## Co3AgC (Pm-3m)
MACE-MPA-0 (machine-learned potential) results
V/N: 11.0 Å^3/atom

## Al3NiCo2 (C2/m)
LDA results
D(E) averaged from about 0.2 eV below to about 0.2 eV above EF: 0.463 states/eV per atom

## PbMgF6 (Fm-3m)
HSE06 results
calculated min. direct gap: 5.297 eV

## P-AlTi3C, +2.4% biaxial strain in the (001) plane
r²SCAN results
D(E) averaged from about 0.2 eV below to about 0.2 eV above EF: 0.640 states/eV per atom
E_strained − E_unstrained: 18.65 meV/atom
average in-plane stress (σxx + σyy)/2 (tensile > 0): 8.026 GPa

## NiRhMg4 (I422)
r²SCAN+rVV10 results
remark: doubtful
D(E) averaged from about 0.2 eV below to about 0.2 eV above EF: 0.441 states/eV per atom

## Cu6PdPt (P4/mmm), on the lattice of PtNiCu6
r²SCAN results
basal-plane resistivity due to electron-phonon scattering at 300 K: 2.720 μΩ cm
phonon-limited resistivity along the c axis at 300 K: 2.619 μΩ cm
electron-phonon coupling strength λ: 0.117
conduction-electron mean free path at 300 K: 34.09 nm

## Na2KCsTe2 (P4mm)
PET-OMAD-S+D3(BJ) (machine-learned potential) results
bulk elastic modulus: 19 GPa

## Rh3W (P63/mmc)
BEEF-vdW results
V/N: 14.5 Å^3/atom
lab value: volume = 14.00 Å³/atom (diffraction)

## Al4N3P (P3m1), at 6 GPa
r²SCAN results
lowest Γ-point phonon frequency excluding acoustic modes (imaginary reported as negative): 107.1 cm-1

## SnZnCuAgSe4 (I-4)
PET-OMat-S (machine-learned potential) results
remark: without LO-TO splitting
maximum zone-center phonon frequency (no LO-TO splitting): 202 cm-1

## B19 AuTi, -1% biaxial strain in the (100) plane
r²SCAN results
magnetization M: 0.56 μ_B/atom

## HgLi2GeS2Te2 (C2)
r²SCAN results
shear modulus (VRH average): 15.79 GPa
isotropic Young's modulus in the Voigt–Reuss–Hill (VRH) scheme: 41.22 GPa
VRH Poisson's ratio: 0.305
longitudinal acoustic velocity (polycrystalline average): 3.393 km/s
aggregate shear-wave velocity VS: 1.795 km/s